Simulation summary

Compound, Space group, Case, Method, Remark, Result, experiment
thallium iron tin telluride (Tl2FeSnTe4), I-42m, -, PBEsol, -, formation energy per atom -0.09 eV per atom, -
Pd-Ni compound PdNi5, P-62m, on the lattice of MnNi5, PBEsol, -, magnetic moment 0.59 μ_B/atom, -
iron osmium boride (Fe2OsB3), R32, -, r2SCAN, -, theoretical Eg 0.00 eV, -
Lu-Co-Zn compound Lu3Co2Zn, P4/mmm, -, r2SCAN, -, bulk modulus B0 82 GPa, -
magnesium zinc cadmium oxide (Mg4ZnCdO6), C2, -1% uniaxial strain along [010], HSE06, -, volume per atom 10.0 Å³ per atom, -
open-framework Si (Si24), -, +1.12% shear strain between [010] and [100], B3PW91, -, theoretical smallest valence-to-conduction band gap at the same k-point 1.592 eV, "unstrained Si (Cmcm): smallest direct gap = 1.51 eV (single crystal, optical absorption)"
Cr-Fe-Ir compound CrFeIr2, Pmmm, -, r2SCAN, doubtful: it relaxed to a cell whose proportions differ from the given one's by over 8%, lowest Γ-point phonon frequency excluding acoustic modes (imaginary reported as negative) 117.7 cm⁻¹, -
Al2Te3, Imm2, -, r2SCAN, -, elastic-constant Debye temperature TD 200.6 K, -
Au-Pd-Sn compound AuPd2Sn2, Pmma, -, LDA, -, formation energy per atom -0.41 eV per atom, -
C14H8S2, P21/c, -, SCC-DFTB+LJ (tight binding), doubtful, orientationally averaged effective hole mass (harmonic average) 5.979 mₑ, -
InAl2B2BiSb4, Imm2, +1.5% shear strain between [001] and [100], PBEsol, -, theoretical Eg 0.00 eV, -
InAl7As7Bi, Cm, -, GW (G0W0@r2SCAN), -, theoretical Eg 1.41 eV, -